Simulation summary

PBEsol predicts that hexagonal ordered HfTa$_{1.5}$Nb$_{0.5}$N$_3$ (space group P-6m2, no. 187) has an energy of formation of -1.44 eV per atom. LDA predicts that monoclinic AsLa$_3$P (space group C2/m, no. 12) (remark: doubtful: it includes the strain energy of another functional's geometry) has an energy of formation of -1.13 eV per atom. OFR2 gives hexagonal GaNi$_2$Y (space group P6$_3$/mmc, no. 194) an energy of formation of -0.57 eV per atom. r2SCAN gives monoclinic ordered Cu$_2$GeSe$_{0.5}$S$_{0.5}$Te$_2$ (space group Cm, no. 8) an energy of formation of -0.17 eV per atom. r2SCAN predicts that tetragonal Cl$_5$K$_2$OW (space group I4mm, no. 107) has an energy of formation of -1.78 eV per atom. MS2 predicts that tetragonal BaCaPtSr$_2$ (space group P4/mmm, no. 123) (remark: doubtful: it includes the strain energy of another functional's geometry) has an energy of formation of -0.32 eV per atom. AM05 gives tetragonal NbPd$_2$V (space group P4/mmm, no. 123) an energy of formation of -0.27 eV per atom. PET-MAD-S 1.6 (machine-learned potential) predicts that orthorhombic CaCuIrLa (space group Amm2, no. 38) has an energy of formation of -0.46 eV per atom. HSE06 gives rhombohedral Au$_2$InPdSn$_2$ (space group R3m, no. 160) an energy of formation of -0.22 eV per atom. r2SCAN gives Ba2AlTaO6 (space group P4/mmm) an energy of formation of -3.29 eV per atom. PET-OMat-S (machine-learned potential) gives In3Al4P4As3 (space group R3m) an energy of formation of -0.38 eV per atom. r2SCAN predicts that tetragonal AgCuZr (space group I4mm, no. 107) has an energy of formation of -0.05 eV per atom. PBEsol predicts that hexagonal AlAuC$_2$Nb$_4$ (space group P-6m2, no. 187) has an energy of formation of -0.54 eV per atom. PET-OMAD-S (machine-learned potential) gives orthorhombic InPd$_3$ (space group Pmm2, no. 25) an energy of formation of -0.37 eV per atom. Measurements on InPd3 (I4/mmm) find a formation enthalpy of -0.5509 eV/atom (powder, 320 K, liquid-tin solution calorimetry). LDA gives rhombohedral ordered Cd$_{0.5}$Zn$_{0.5}$Al$_2$O$_4$ (space group R3m, no. 160) (remark: doubtful: it includes the strain energy of another functional's geometry) an energy of formation of -2.77 eV per atom. TM predicts that hexagonal Ga$_2$Pt$_3$Sr (space group P6/mmm, no. 191) has an energy of formation of -0.84 eV per atom.